Computed values

At the DFT (PBEsol) level, D03 Fe₃Si (remark: without LO-TO splitting) shows a highest Γ-point phonon frequency of 352 1/cm. In the lab, unstrained CoSi (B20 cubic, P213) shows a highest zone-centre phonon of 423.4 cm⁻¹ (single crystal, 40 K, inelastic neutron scattering). At the DFT (PBE) level, CsCl-type CoSi (+3.6% biaxial (111) strain at constant perpendicular cell length) (remark: without LO-TO splitting) shows a highest Γ-point phonon frequency of 265 1/cm. According to PET-OMAD-S (machine-learned potential), In4Al2P5Sb (space group Pm) (remark: without LO-TO splitting) has a highest Γ-point phonon frequency of 417 1/cm. At the DFT (PBE) level, AgCuO (space group Cmme) (+1.2% uniaxial strain along [001]) (remark: without LO-TO splitting) shows a highest Γ-point phonon frequency of 652 1/cm.